formula & symmetry & case & functional & atomic volume [Å³ per atom] & experiment \\
\hline
ZnSiN$_{2}$ & No. 160 & -0.5% (10$\bar{1}$0) biaxial strain & rev-vdW-DF2 & 11 & - \\
β-KrF2 & P42/mnm & at 0.5 GPa & rVV10 & 19 & - \\
CaMgSe2 & P4/mmm & -0.5% biaxial strain in the (100) plane & DFT (PBEsol) & 23 & - \\
Sc2S2BrI & Pmm2 & - & rVV10 & 28 & - \\
ordered LaAuZn$_{2}$In$_{0.5}$Ga$_{0.5}$ & No. 21 & - & HSE06 hybrid DFT & 21 & - \\
Cd3Zn2Se4Te & Cm & - & DFT (PBEsol) & 27 & - \\
In$_{3}$SbS$_{3}$ & No. 8 & - & DFT (PBEsol) & 31 & - \\
InGaPSb & R3m & - & DFT (PBEsol) & 27 & - \\
Hf$_{2}$S & No. 194 & [11$\bar{2}$0] axis strained uniaxially by -1.2% & HSE06 hybrid DFT & 19 & - \\
ordered In$_{0.5}$Al$_{0.5}$P & No. 160 & +1% (11$\bar{2}$0) biaxial strain & PET-OMat-S+D3(BJ) (machine-learned potential) & 23 & - \\
W2IrRh & Pmm2 & - & mBEEF & 14 & - \\
SrRu2SiP & I4mm & - & PET-OMat-S (machine-learned potential) & 18 & - \\
CoAuP & No. 129 & - & SevenNet-0 (machine-learned potential) & 14 & - \\
BeZnS2 & P-4m2 & - & PBEsol+D3(BJ) & 16 & - \\
MnAlSi & No. 139 & - & r2SCAN meta-GGA & 13 & - \\
SiGe & P4322 & - & WC & 22 & - \\
Ga$_{2}$PN & No. 123 & - & PET-OMAD-S (machine-learned potential) & 13 & - \\
TaW$_{5}$Ti$_{2}$ & No. 139 & - & r2SCAN+SOC & 16 & - \\
Sr2RuH6 & Fm-3m & +3% biaxial strain in the (001) plane & r2SCAN meta-GGA & 13 & unstrained Sr2RuH6 (Fm-3m): volume = 12.19 Å³/atom (diffraction) \\
LaZnPN & No. 160 & - & r2SCAN+D3(BJ)-ATM+SOC & 20 & - \\
LiCuGa2S4 & I-4 & - & rev-vdW-DF2 & 20 & - \\
SnWSSe$_{3}$ & No. 156 & - & rev-vdW-DF2 & 23 & - \\
ordered CuAl$_{0.5}$In$_{0.5}$W$_{2}$O$_{8}$ & No. 5 & - & r2SCAN+D3(BJ)-ATM & 11 & - \\
ZnPt$_{5}$ & No. 12 & - & BEEF-vdW & 16 & - \\